Zn$_3$PBi (Pmm2) (+2.4% (001) biaxial strain) was studied in PBE, where its N(E) within ~0.2 eV of E$_F$ equals 0.243 states/eV per atom and its direction-averaged in-plane stress σ$_{ip}$ (positive for tension) equals 1.360 GPa.
SiGe$_3$ (P3m1) (+3% (0001) biaxial strain) was studied in PBEsol, where its V/N equals 23.1 Å^3/atom.
ScBiFe$_2$O$_6$ (P4/mmm) was studied in PBE, where its N(E) within ~0.2 eV of E$_F$ equals 0.576 states/eV per atom, its spin polarization near E$_F$ equals -72.91 % and its highest spin moment of any atom equals 2.284 μ_B.
bcc Ag was studied in rev-vdW-DF2, where its N(E) within ~0.2 eV of E$_F$ equals 0.287 states/eV per atom, its average Fermi velocity equals 13.72 10⁵ m/s, its c$_{11}$ equals 91.09 GPa, its c$_{12}$ equals 99.30 GPa and its c$_{44}$ equals 61.92 GPa.
Within HSE06, K$_3$PS$_4$ (I-42m) is found to have a computed smallest direct gap of 3.732 eV.
Within vdW-DF-cx, AuGaBi$_2$ (P4/mmm) is found to have a computed energy gap of 0.00 eV.
PbTiO$_3$ (Amm2) was studied in GLLB-SC, where its computed smallest direct gap equals 3.996 eV.
CsCl-type RuAl was studied in MACE-MPA-0 (machine-learned potential), where its V/N equals 13.6 Å^3/atom. When it is measured, the volume is 13.39 Å³/atom (diffraction).
2H-WSSe (+2% (0001) biaxial strain) was studied in r2SCAN+D3(BJ) (remark: without LO-TO splitting), where its highest-frequency Γ mode without LO–TO splitting equals 415 1/cm. Experimentally, WSSe (Janus 2H-type monolayer, P3m1) has a highest zone-centre phonon of 420 cm⁻¹ (monolayer, 298 K, Raman).
SiGe (Pmma) (+2% (010) biaxial strain) was studied in LDA, where its strain-induced change in total energy equals 9.996 meV per atom and its direction-averaged in-plane stress σ$_{ip}$ (positive for tension) equals 3.747 GPa.
Within PET-OMat-S (machine-learned potential), Cs$_2$Sn$_2$Cl$_3$Br$_3$ (P4mm) is found to have a V/N of 38.7 Å^3/atom.
monoclinic strontium hafnium nickel silicide (SrHfNi4Si4) (C2/m, monoclinic) (biaxial ε∥ = +3%, (010) plane) was studied in MACE-MPA-0 (machine-learned potential), where its V/N equals 15.5 Å^3/atom.
Within SevenNet-l3i5 (machine-learned potential), Sn2GeSi3N8 (Pm) (-2% biaxial strain in the (001) plane) is found to have a strain-induced change in total energy of 9.114 meV per atom and a direction-averaged in-plane stress σ$_{ip}$ (positive for tension) of -5.702 GPa.
Al6P3As2Sb (Cm) was studied in r²SCAN, where its ρ equals 3.223 g/cm3, its nearest-neighbor distance averaged over all atoms equals 2.410 angstrom, its lattice constant a equals 20.77 angstrom, its lattice constant b equals 3.999 angstrom, its cell length c equals 6.929 angstrom and its cell angle beta (conventional cell) equals 109.5 degrees.
Within MACE-MPA-0 (machine-learned potential), AgCuAl (Imm2) is found to have a bulk modulus K of 98 GPa.
Within vdW-DF2, NbVO$_4$ (Cmmm) is found to have a computed energy gap of 0.00 eV.
MnFePt6 (P4/mmm) was studied in optB86b-vdW, where its formation enthalpy equals -0.25 eV/atom.
Within r²SCAN, Co$_3$PdSi$_8$ (C2/m) is found to have a N(E) within ~0.4 eV of E$_F$ of 0.257 states/eV per atom.
Within PBE, SrGe$_2$ (I4/mmm) is found to have a V/N of 29.7 Å^3/atom. Measurements on SrGe2 (P-3m1) find a volume of 25.11 Å³/atom (diffraction).
CuSb$_4$ (Ccce) was studied in MACE-MPA-0 (machine-learned potential) (remark: without LO-TO splitting), where its highest-frequency Γ mode without LO–TO splitting equals 125 1/cm.
Within rev-vdW-DF2, Ta3VC4 (Pm-3m) (on the lattice of Hf3VC4) is found to have a N(E) within ~0.2 eV of E$_F$ of 0.497 states/eV per atom and a spin polarization near E$_F$ of 12.24 %.
Ge$_3$Si$_5$ (Cm) (at a pressure of 8 GPa) was studied in Tersoff (force field), where its V/N equals 19.4 Å^3/atom.
Within PBE+D3(BJ), ZrVSe$_2$Te$_2$ (Pm) is found to have a shortest Zr–neighbor distance in the first coordination shell of 2.628 angstrom and a longest Zr–X distance (X = first-shell neighbor) of 2.887 angstrom.
Within rev-vdW-DF2, SnPtSe$_4$ (P2/c) (uniaxial strain ε = -1.6% along [010]) is found to have a V/N of 24.1 Å^3/atom.
Within HSE06@PBE, NaAsSSe (R3m) is found to have a computed energy gap of 1.55 eV.
Within PBE, CaTiO$_3$ (P4mm) is found to have a ρ of 3.529 g/cm3, a nearest-neighbor distance averaged over all atoms of 1.959 angstrom, a lattice constant a of 3.762 angstrom and a ⟨d⟩ from the Ca site to its 12 NNs of 2.808 angstrom. When CaTiO3 (orthorhombic, Pnma) is measured, the density is 4.1 g/cm³.
Within LDA, NiAs-type NiTe (remark: without LO-TO splitting) is found to have a highest-frequency Γ mode without LO–TO splitting of 221 1/cm.
Ta$_3$Sn (Pm-3n) (+1.2% (001) biaxial strain) was studied in r²SCAN, where its N(E) within ~0.2 eV of E$_F$ equals 1.010 states/eV per atom.
Within PBE, ilmenite NaBiO3 (R-3) is found to have a V/N of 15.1 Å^3/atom. Measurements on NaBiO3 (R-3) find a volume of 14.31 Å³/atom (diffraction).
RuIr$_5$ (C2/m) was studied in LDA, where its V/N equals 13.8 Å^3/atom.
Within PET-OMat-S (machine-learned potential), VSiC2 (P3m1) is found to have a lowest optical phonon frequency at Γ (imaginary shown as negative) of 63.51 1/cm.
Within PET-MAD-S 1.6 (machine-learned potential), LiInTa$_2$N$_4$ (I-4m2) is found to have a bulk modulus K of 241 GPa.